Compound  Space group  System  observed  Functional  Remark  Average volume per atom [Å³ per atom]
C15 HfV2  Fd-3m  -  volume 16.54 Å³/atom (diffraction)  TPSS  -  15.9
Zn3CdS3Se  Pm, No. 6  -  -  PBEsol  -  21.3
NaI  Fm-3m  -  volume 33.90 Å³/atom (diffraction)  PW91  -  34.8
Heusler GaMnCo2  -  +4.5% [110] uniaxial strain  -  SevenNet-l3i5 (machine-learned potential)  -  11.8
tetrarooseveltite (bismuth(III) arsenate)  -  -  volume 12.58 Å³/atom (diffraction)  PET-MAD-S 1.6+D3(BJ) (machine-learned potential)  -  12.5
half-Heusler SnAuMg  F-43m, No. 216  +1.2% [110] uniaxial strain  unstrained SnAuMg (F-43m): volume 21.95 Å³/atom (diffraction)  PBEsol  -  22.1
zinc-blende titanium monocarbide  F-43m, No. 216  -  TiC (Fm-3m): volume 10.13 Å³/atom (diffraction)  LDA  -  12.6
La2Au4AgPb  R-3m  -3% biaxial strain in the (10-10) plane  -  PET-MAD-S 1.6 (machine-learned potential)  -  23.4
ordered Hg0.5Zn0.5S  P3m1, No. 156  (11-20) plane strained biaxially by +2%  -  PBEsol  -  22.6
TaCu3As2I2  Cmm2, No. 35  (010) plane strained biaxially by +0.75%  -  PET-MAD-S 1.6 (machine-learned potential)  -  25.6
trichromium silicide (Cr3Si)  Fm-3m, No. 225  (110) plane strained biaxially by +2%  unstrained Cr3Si (Pm-3n): volume 11.81 Å³/atom (diffraction)  PBEsol  doubtful  11.6
InCuGdO4  I4mm, No. 107  P = 2 GPa  -  PBEsol  -  11.9
GeSc2Te4  Cmme  -  -  LDA  -  27.3
NbVCN  P4/mmm, No. 123  (001) plane strained biaxially by +2.4%  -  PBEsol  -  10.1
PbMgF6  P4/mmm, No. 123  P = 6 GPa  PbMgF6 (R-3) at ambient pressure: volume 13.88 Å³/atom (diffraction)  MACE-MPA-0 (machine-learned potential)  -  17.2
Al7CoTi4  Pmmm, No. 47  -  -  EAM (force field)  not the ground state  16.6
rhombohedral perovskite potassium niobium oxide  -  -  KNbO3 (P4mm): volume 12.98 Å³/atom (diffraction)  PBE  -  13.4
GeSb2Se2Te2  I-4m2  at 4 GPa  -  LDA  -  25.4
PtPdSi  F-43m  +3% uniaxial strain along [001]  -  LDA  -  14.8
GeSi7  Cm  at 2 GPa  -  PBEsol  -  19.9
PdMgF4  Cmmm, No. 65  -  -  PBE  -  13.0
GaIn3Te2Se2  P3m1, No. 156  -  -  LDA  -  30.1
In3P2Sb  P3m1, No. 156  -  -  PBEsol  -  28.3
La2FeCoO6  P-1  -  -  MACE-MPA-0 (machine-learned potential)  -  12.3